First-principles data

ordered In0.75Al0.25N in Pm, #6
functional: PBEsol
me*: 0.07 m_e

GeSiCSn in P3m1, #156, at 16 GPa
functional: PBEsol
mean atomic volume: 16 Å3/atom

ScBiSb2Te6, sheet, +0.5% biaxial strain in its plane
functional: HSE06
calculated lowest direct band-gap energy E_dir: 1.636 eV

Pt7Cr6Y4 in R-3m, #166
functional: PBE
mean atomic volume: 18 Å3/atom

NaCl-type SnS
functional: PW91
mean atomic volume: 25 Å3/atom
experiment: volume 24.39 Å³/atom (diffraction)

WSe3 in P21/c
functional: PBEsol
mean distance between the Se site and its first-shell neighbors: 2.670 Å

ordered Sc0.5In0.5N in R-3m, #166, at 8 GPa
functional: PBEsol
change in cell volume: -3.689 %

InLiO2 in I41/amd, #141, under biaxial strain of -3.6% in the (001) plane, other dimensions fixed
functional: PBE+D3
E_strain: 32.84 meV atom⁻¹
average of the two in-plane principal stresses (tension taken as positive): -14.43 GPa

NaInO in P4/mmm, #123
functional: SevenNet-0 (machine-learned potential)
G_VRH: 25.90 GPa
VRH Young's modulus: 64.73 GPa
elastic constant C11: 59.70 GPa
elastic constant C12: 26.88 GPa
elastic constant C13: 16.66 GPa
elastic constant C33: 180.1 GPa

AgCrF4 in P2/c
functional: PBE+U
net magnetic moment μ: 0.5 μB per atom

ordered ZnSe0.6Te0.4 in Imm2, #44, [001] axis strained uniaxially by -1%
functional: r2SCAN
a-axis lattice constant: 4.154 Å
b: 20.78 Å
cell parameter along the c axis: 5.761 Å
density: 5.469 g/cc
average nearest-neighbour interatomic distance: 2.486 Å
smallest first-neighbour distance of zinc: 2.449 Å

PtVSi in F-43m, #216
functional: WC
mean atomic volume: 16 Å3/atom

AlNbO4 in P21/c
functional: r2SCAN
E_form: -2.9 eV per atom

CrKSe2 in R-3m, #166, +1.5% isotropic strain within the (0001) plane
functional: LDA
net magnetic moment μ: 0.8 μB per atom
experiment: unstrained CrKSe2 (R-3m): saturation moment per atom 0.6825 μB (in a saturating field, 2 K, vibrating-sample magnetometry)

PtIrTi2Si4 in Pm, #6
functional: PET-OMat-S (machine-learned potential)
B0: 160 GPa

MoB2 in P63/mmc, +1.5% biaxial strain in the (11-20) plane
functional: LAK
density of states N(E) averaged over approximately EF ± 0.2 eV: 0.169 states/eV per atom

ordered Mg0.25Cd0.75O in P3m1, #156
functional: HSE06@PBE
calculated electronic band gap: 1.4 eV

NaSb in P21/c, #14
functional: PBE
me*: 0.24 m_e

ordered Hf0.5Zr0.5FeAl in P-62m, #189
functional: PET-OMat-S (machine-learned potential)
E_form: -0.4 eV per atom

In3Te4 in R-3m, #166, +2.4% isotropic strain within the (0001) plane
functional: vdW-DF-cx
density of states N(E) averaged over approximately EF ± 0.2 eV: 0.280 states/eV per atom

rutile-type SiO2, [110] axis strained uniaxially by -1.2%
functional: PBEsol
lowest ω_opt(Γ) (< 0 if imaginary): 214.2 1/cm
direction-averaged optical dielectric constant: 3.461
experiment: unstrained SiO2 (α-quartz, P3121): electronic permittivity 2.4

ordered InP0.75As0.25 in Amm2, #38
functional: LDA
mean atomic volume: 26 Å3/atom

Si3H in P-3m1, #164, +2% isotropic strain within the (0001) plane
functional: rev-vdW-DF2
E_strain: 8.092 meV atom⁻¹
average of the two in-plane principal stresses (tension taken as positive): 3.532 GPa

ordered Ta0.5Nb0.5P in Imm2, #44, [010] axis strained uniaxially by +2.25%
functional: PBE
mean atomic volume: 16 Å3/atom